Compound, Space group, System, Functional, Volume [Å³/atom], experimental value
CuPt, #123, -, r²SCAN, 13, -
Pb3O2(OH)Cl, Pmc21, -, r2SCAN+rVV10, 19, volume = 19.10 Å³/atom (diffraction)
hexagonal La2O2S, #164, -, r2SCAN+rVV10, 20, volume = 19.70 Å³/atom (diffraction)
HfN2Sn, #160, -, optB86b-vdW, 15, -
Pt2InBi, P-6m2, -, r²SCAN, 22, -
Al4Ca3Sc5, #123, -, GGA-PBEsol, 24, -
CO5Pb3, #36, -, r2SCAN+rVV10, 16, CO5Pb3 (Pnma): volume = 16.12 Å³/atom (diffraction)
F7Hg2Sb, #12, -, r2SCAN+D4, 18, -
AlO3Ti, #155, without spin polarization, r²SCAN, 9, -
ZrRuH3, Pm-3m, -, r²SCAN, 9, -
Tl3NbTe4, I-43m, -, r²SCAN, 37, -
ClNa, #194, -, r²SCAN, 27, ClNa (Fm-3m): volume = 22.43 Å³/atom (diffraction)
Al2AsHTe, #156, -, GGA-PBEsol, 24, -
BaZnAsF, P4/nmm, -, r²SCAN, 21, -
GaReRhV, #216, -, r²SCAN, 14, -
double perovskite O6Sr2TeZn, #87, -, r²SCAN, 13, -
AuO8RbSe2, #12, -, r2SCAN+rVV10, 15, volume = 15.55 Å³/atom (diffraction)
GaPt2Sb, #187, -, r²SCAN, 19, -
CILa, #12, -, r²SCAN, 30, -
PaSi3, #221, -, r²SCAN, 17, -
Hg3O8V2, #2, -, r2SCAN+rVV10, 14, -
O5Sb2, #15, -, r²SCAN, 12, volume = 11.37 Å³/atom (diffraction)
Hf2Zr2CN3, R-3m, -, GGA-PBEsol, 12, -
AlHg2Li2, #107, -, GGA-PBEsol, 17, -
SrRhIr, Imma, -, r²SCAN, 19, -
C4UZr3, #221, -, r²SCAN, 14, -
Cs2I6Po, #225, -, r2SCAN+rVV10, 45, volume = 45.52 Å³/atom (diffraction)
AsGaOSr, #186, -, r²SCAN, 21, -
BHg2O3, #5, -, r2SCAN+rVV10, 16, -
B2Ti, #141, -, r²SCAN, 8, B2Ti (P6/mmm): volume = 8.59 Å³/atom (diffraction)
GaMg3Sr, #129, -, r²SCAN, 26, -
scheelite-type KO4Tc, #88, -, r²SCAN, 17, volume = 16.99 Å³/atom (diffraction)